Calculated properties

According to DFT-LDA, a two-dimensional crystal of alpha-platinum(IV) oxide in P-3m1, trigonal (2 layers) has a calculated band gap of 1.50 eV. In the lab, PtO2 (P-3m1) shows a band gap of 1.8 eV (nanostructure, quoted from Jin et al.). At the HSEsol level, ordered Mg<sub>0.75</sub>Zn<sub>0.25</sub>O (110) in P4/mmm, tetragonal (6.3 Å film) shows a calculated band gap of 3.90 eV. At the r2SCAN meta-GGA level, rock-salt magnesium sulphide in Fm-3m, cubic shows a calculated band gap of 3.41 eV. According to vdW-DF-cx, LaAu<sub>3</sub> (0001) in P6<sub>3</sub>/mmc, hexagonal (4.7 Å film) has a calculated band gap of 0.00 eV. According to PW91, Ta<sub>2</sub>Mo (001) in Fmmm, orthorhombic (20.4 Å film) has a calculated band gap of 0.00 eV. At the DFT (PBEsol) level, the (100) surface of In2BAlN4 in I-4 (6.8 Å film) shows a calculated band gap of 0.00 eV. According to PW91, FeAsS in P21/c has a calculated band gap of 0.81 eV. Experimentally, it has a band gap of 0.78 eV. At the DFT-LDA level, W<sub>14</sub>TaMo in I-42m, tetragonal shows a calculated band gap of 0.00 eV. According to HSE06@PBE, AlB2N3 in Amm2 has a calculated band gap of 4.54 eV. According to HSE06@PBE, NaTaO3 in R3c has a calculated band gap of 4.81 eV. Experiment gives NaTaO3 (orthorhombic, Pnma) a band gap of 4.1 eV (direct). According to HSE06@PBE, Ga<sub>2</sub>Al<sub>3</sub>NP<sub>4</sub> (010) in Cm, monoclinic (7.4 Å film) has a calculated band gap of 2.26 eV. According to HSE06@PBE, rock-salt lead sulphide has a calculated band gap of 0.50 eV. Experiment gives it a band gap of 0.29 eV (at 4.2 K, by infrared absorption spectroscopy, on a natural sample).